{"formula": "GePbC3", "sg": "R-3m", "xc": "rev-vdW-DF2", "enthalpy of formation [eV atom⁻¹]": 1.28}
{"formula": "In3VNi2Se6", "sg": "P-62m", "xc": "MACE-MPA-0 (machine-learned potential)", "remark": "doubtful: the cell and its end members may not have kept one structure", "mixing energy relative to InVSe2 and InNiSe2 in the P-6m2 structure [meV/atom]": 0.805}
{"formula": "WNiCu2", "sg": "P4mm", "xc": "MACE-MPA-0 (machine-learned potential)", "isotropic shear modulus μ (Hill approximation) [GPa]": 62.01, "Hill Young's modulus E_H [GPa]": 167.0, "c11 [GPa]": 291.9, "c12 [GPa]": 117.1, "c13 [GPa]": 150.7, "c33 [GPa]": 215.3}
{"formula": "MgZnSSe", "sg": "R3m", "case": "-1.5% biaxial strain in the (10-10) plane", "xc": "CHGNet 0.3.0 (machine-learned potential)", "average volume per atom [A^3/atom]": 23.2}
{"formula": "Ba3MgO", "sg": "Pm-3m", "xc": "hybrid DFT (HSE06)", "density of states N(E) averaged over approximately E_F ± 0.2 eV [states/eV per atom]": 0.779}
{"formula": "Sr2CuPdCl8", "sg": "Fmmm", "xc": "hybrid DFT (HSE06)", "remark": "not the ground state; doubtful: two programs disagree under PBEsol", "magnetic moment per atom [Bohr magnetons per atom]": 0.08}
{"formula": "VAg", "sg": "P4/nmm", "case": "at 16 GPa", "xc": "HSE12s", "density of states N(E) averaged over approximately E_F ± 0.2 eV [states/eV per atom]": 0.583, "⟨v_F⟩ [10⁵ m/s]": 4.737}
{"formula": "AsSe2", "sg": "P2_1", "xc": "rVV10", "highest phonon frequency at q = 0 for the cell used in the calculation [cm-1]": 252.5}
{"formula": "CaCdZn2Te4", "sg": "P-4m2", "xc": "DFT (PBEsol)", "remark": "doubtful", "static ε_r": 10.8}
{"formula": "Cd2ZnF6", "sg": "P-3m1", "xc": "DFT (r2SCAN)", "static ε_r": 25.8}
{"formula": "chalcopyrite CuBS2", "xc": "DFT (r2SCAN)", "static ε_r": 9.1}
{"formula": "La3AlS6", "sg": "P3m1", "xc": "SCAN0", "average volume per atom [A^3/atom]": 24.6}
{"formula": "Rb2CsTcO4", "sg": "I-4", "xc": "revPBE0", "calculated lowest direct bandgap [eV]": 3.292}
{"formula": "Ag5Cu3", "sg": "P4/mmm", "case": "[110] axis strained uniaxially by -1.5%", "xc": "hybrid DFT (HSE06)", "density of states N(E) averaged over approximately E_F ± 0.2 eV [states/eV per atom]": 0.222, "E(ε) − E(0) [meV/atom]": 0.969, "uniaxial stress (tension positive) [GPa]": -1.119}
{"formula": "VWSi2C4", "sg": "P3m1", "xc": "PET-OMAD-S (machine-learned potential)", "B_0 [GPa]": 219}
{"formula": "YRhGe3", "sg": "I4mm", "xc": "PET-MAD-S 1.6 (machine-learned potential)", "B_0 [GPa]": 99}
{"formula": "MgB2O4 (magnesium metaborate)", "sg": "C2/c", "xc": "DFT (PBEsol)", "elastic Debye temperature θ_D [K]": 874.9}
{"formula": "InGa2BP4", "sg": "R3m", "case": "-0.5% biaxial strain in the (0001) plane", "xc": "HISS", "calculated lowest direct bandgap [eV]": 1.295, "E(ε) − E(0) [meV/atom]": 0.617, "mean biaxial stress (tension positive) [GPa]": -1.047}
{"formula": "CaCdSi2N4", "sg": "I-4", "xc": "SevenNet-0 (machine-learned potential)", "remark": "without LO-TO splitting", "highest optical phonon frequency at Γ [cm-1]": 847}
{"formula": "moissanite-6H (silicon carbide)", "case": "(0001) plane strained biaxially by +0.8%", "xc": "GW (G0W0 from HSE06)", "calculated bandgap [eV]": 3.13, "expt.": "unstrained SiC (6H, P63mc): band gap = 3.0 eV (UV-Vis-NIR transmission)"}
{"formula": "ZrMoNbN3", "sg": "P3m1", "xc": "MACE-MPA-0 (machine-learned potential)", "B_0 [GPa]": 243}
{"formula": "In2CuSn", "sg": "Pm", "xc": "rev-vdW-DF2", "average volume per atom [A^3/atom]": 23.4}
{"formula": "Sc2InSe", "sg": "R3m", "xc": "DFT (PBEsol)", "⟨ρλ⟩ (orientational average) [10⁻¹⁶ Ω m²]": 19.36, "resistivity–mean free path product in the basal plane [10⁻¹⁶ Ω m²]": 16.52, "product of resistivity and electron mean free path along the c direction [10⁻¹⁶ Ω m²]": 29.51, "ν_VRH": 0.271, "longitudinal wave velocity of the polycrystalline aggregate [km s⁻¹]": 4.857, "v_t (polycrystal) [km s⁻¹]": 2.721}
{"formula": "zinc-blende cadmium sulfide", "sg": "F-43m", "case": "[111] axis strained uniaxially by +0.75%", "xc": "Stillinger-Weber (force field)", "average volume per atom [A^3/atom]": 24.9, "expt.": "unstrained CdS (F-43m): volume = 24.81 Å³/atom (diffraction)"}
{"formula": "PbGe7", "sg": "I-42m", "xc": "DFT (r2SCAN)", "enthalpy of formation [eV atom⁻¹]": 0.09}
{"formula": "Nb10SnPb", "sg": "C2/m", "xc": "DFT (PBEsol)", "remark": "doubtful: it relaxed to a cell whose proportions differ from the given one's by over 8%", "average volume per atom [A^3/atom]": 18.2}
{"formula": "ScSbSe", "sg": "P4/nmm", "case": "[001] axis strained uniaxially by +3%", "xc": "DFT (PBEsol)", "remark": "without LO-TO splitting", "highest optical phonon frequency at Γ [cm-1]": 262}
{"formula": "PbCaS2", "sg": "R-3m", "xc": "DFT (r2SCAN)", "conduction-band effective mass [m_e]": 0.30}
{"formula": "Zn5CdTe6", "sg": "P31m", "xc": "bond-order (force field)", "B_0 [GPa]": 53}
{"formula": "Y2SbO2", "sg": "I4/mmm", "xc": "DFT (PBEsol)", "remark": "without LO-TO splitting", "highest optical phonon frequency at Γ [cm-1]": 545}
{"formula": "ordered Sn0.75Ge0.25O", "sg": "Pm", "xc": "r²SCAN+rVV10", "O-site bond length averaged over the 3 nearest neighbours [Å]": 2.077}
{"formula": "Ga2AlN2P", "sg": "Cm", "xc": "HISS+SOC", "calculated lowest direct bandgap [eV]": 1.412}